Calculated properties

Co2NiSi6 (#71), (100) surface, 5.7 Å slab | DFT-LDA | N(E) within ~0.2 eV of E_F: 0.507 states/eV per atom
cubic gallium(III) phosphide | HSE06 hybrid DFT | theoretical E_g: 2.34 eV; vs experimental value: band gap 2.2 eV
zincblende zinc(II) sulfide (#216), (110) surface, 9.5 Å slab | PBEsol+U (remark: doubtful: it includes the strain energy of another functional's geometry) | surface energy: 0.58 J/m²
InSe (indium(II) selenide), freestanding sheet | HSE06 hybrid DFT | theoretical E_g: 2.53 eV
RhPtAl2 (#123), neutral Al-on-Pt antisite defect (Al_{Pt}), 32-atom supercell at -2.25% (001) epitaxial strain | DFT (PBE) | N(E) within ~0.4 eV of E_F: 0.431 states/eV per atom
Sb2Se2Te (#166), freestanding sheet, 3 layers thick | PBE+D3(BJ) | valence band maximum below the vacuum level: 4.99 eV
ordered AlP0.75As0.25 (#8), neutral vacancy on the As sublattice (V_{As}), supercell of 32 atoms | DFT-LDA | total magnetization of the cell: 0.943 Bohr magnetons | maximum local spin moment: 0.041 Bohr magnetons
trigonal tellurium, (0001) surface, 9.9 Å slab | HSE03 | work function Φ: 4.44 eV; vs experimental value: Te (P3121): work function 4.7 eV (contact potential)
β-BaFe2S4, neutral vacancy on the Ba sublattice (V_{Ba}), vs. pure elements, 28 atoms/cell | SCAN (remark: doubtful: it includes the strain energy of another functional's geometry) | ΔE_f: 7.06 eV
Ti3CN2 (#164), neutral vacancy on the N sublattice (V_{N}), vs. pure elements, 24 atoms/cell | DFT (PBE) | ΔE_f: 2.58 eV
hexagonal trisodium bismuthide (#194), (0001) surface, 14.0 Å slab | HSE06 hybrid DFT | theoretical E_g: 0.00 eV; vs experimental value: Na3Bi (monolayer (single triple layer), (001) oriented, P63/mmc): band gap 0.44 eV (monolayer, film, 5 K, scanning tunnelling spectroscopy)
Sc2S3 (scandium sesquisulfide) (#12), (010) surface, 16.4 Å slab | DFT (PBEsol) | theoretical E_g^dir: 1.059 eV; vs experimental value: bulk Sc2S3 (Fddd): band gap 2.53 eV (powder, diffuse reflection spectroscopy)
Ni4AgCuSnSb (#119) | r2SCAN meta-GGA | N(E) within ~0.4 eV of E_F: 0.505 states/eV per atom
ordered Na2Si0.5Ge0.5S2O (#8) | r2SCAN meta-GGA | average electron effective mass: 0.46 m_e
AuAg (#166), (10-11) surface, 10.1 Å slab | DFT (PBEsol) | work function Φ: 4.74 eV
InGa2As3 (#8) | PBE0@PBE | theoretical widest gap in the density of states around E_F: 1.596 eV | theoretical occupied-unoccupied gap: 1.596 eV